DFT results

Calculations on rhombohedral BiAlO3 (R3m, no. 160) with PBE+D3(BJ) yield a volume of 11 Å³ per atom.
With PBE, we obtain for monoclinic TaCr5N6 (Cm, no. 8) (ferromagnetic) a volume of 9 Å³ per atom.
Calculations on hexagonal Ti5Ga4 (P63/mcm, no. 193) (+2% uniaxial deformation along [0001]) with PBEsol yield a volume of 16 Å³ per atom. Experimentally, unstrained Ti5Ga4 (P63/mcm) has a volume of 16.21 Å³/atom (diffraction).
With MACE-MPA-0 (machine-learned potential), we obtain for monoclinic MgCd2ZnO4 (Cm, no. 8) a volume of 15 Å³ per atom.